HSE06+D3(BJ) run on ordered AlTe0.5S0.5 (C2/m) finished: volume per atom = 25 Å3/atom
BLYP run on sodium yttrium bismuth oxide NaYBi2O6 (R3) finished: volume per atom = 16 Å3/atom
rev-vdW-DF2 run on rock-salt AlSb (Fm-3m) finished: volume per atom = 24 Å3/atom; vs experiment: AlSb (F-43m): volume = 28.86 Å³/atom (diffraction)
PBEsol run on CsKGa2Pb2 intermetallic (P4mm) finished: volume per atom = 34 Å3/atom
PBEsol run on TaNi6Ga intermetallic (P4/mmm) finished: volume per atom = 11 Å3/atom
PET-OMAD-S (machine-learned potential) run on lithium vanadium telluride LiVTe2 (P6_3/mmc), -1% biaxial strain in the (0001) plane finished: volume per atom = 21 Å3/atom
r2SCAN run on thallium vanadium oxide Tl3VO4 (Imm2) finished: volume per atom = 20 Å3/atom
sX-LDA run on sodium yttrium sulfide NaYS2 (P-3m1) finished: volume per atom = 22 Å3/atom; vs experiment: NaYS2 (R-3m): volume = 22.49 Å³/atom (302 K, diffraction)
PBEsol run on ordered Zr1.5Hf0.5Cu (P4/mmm) finished: volume per atom = 18 Å3/atom
PBE0 run on Na2Pd3Se4 (Fmmm) finished: volume per atom = 23 Å3/atom
HSEsol run on FeGe2 (I4/mcm) finished: volume per atom = 14 Å3/atom
PET-OMAD-S (machine-learned potential) run on ScPb (P21/m) finished: volume per atom = 25 Å3/atom
AM05 run on RuO2 (P42/mnm) finished: volume per atom = 10 Å3/atom; vs experiment: volume = 10.45 Å³/atom (diffraction)
HSE06+D3(BJ) run on ordered WS1.25Se0.75 (P3m1), at 1.5 GPa finished: volume per atom = 17 Å3/atom
LDA run on rutile GeO2 (P42/mnm) finished: volume per atom = 9 Å3/atom; vs experiment: volume = 9.23 Å³/atom (diffraction)
PET-OMat-S (machine-learned potential) run on HfGeO4 (Pmn2_1) finished: volume per atom = 11 Å3/atom; vs experiment: HfGeO4 (I41/a): volume = 10.34 Å³/atom (diffraction)
LDA run on gallium aluminum arsenide Ga2AlAs3 (P31m) finished: volume per atom = 22 Å3/atom
HSE03 run on W4Pd (Fmmm) finished: volume per atom = 16 Å3/atom
r2SCAN run on HfMnRuRh intermetallic (F-43m) finished: volume per atom = 15 Å3/atom
MACE-MPA-0 (machine-learned potential) run on barium copper oxide BaCuO2 (Cmmm) finished: volume per atom = 16 Å3/atom
BEEF-vdW run on Ti5Zn intermetallic (P4/mmm) finished: volume per atom = 17 Å3/atom
MS2 run on lutetium ruthenium boride LuRu3B (Pm-3m) finished: volume per atom = 14 Å3/atom
rev-vdW-DF2 run on lithium cadmium tin bromide Li2CdSnBr6 (R3), -1.5% biaxial strain in the (10-10) plane finished: volume per atom = 27 Å3/atom
GAM run on LuYO3 (P2/m) finished: volume per atom = 14 Å3/atom
r2SCAN run on KTaF6 (R-3) finished: volume per atom = 24 Å3/atom
LDA run on WMn2Pt intermetallic (P4/mmm), +0.8% uniaxial strain along [110] finished: volume per atom = 13 Å3/atom
vdW-DF2 run on Sc2AgAl intermetallic (P4/mmm) finished: volume per atom = 21 Å3/atom
HISS run on iron platinum boride Fe3PtB2 (Fmm2) finished: volume per atom = 10 Å3/atom
rVV10 run on TaMo3Se7Te (P3m1), at 4.5 GPa finished: volume per atom = 21 Å3/atom
LDA run on ordered Sn0.75Ge0.25S (Pm) finished: volume per atom = 22 Å3/atom
r2SCAN+SOC run on BaPt3 intermetallic (R-3m) finished: volume per atom = 25 Å3/atom
r2SCAN run on MgAg2GeS4 (P-42m) finished: volume per atom = 22 Å3/atom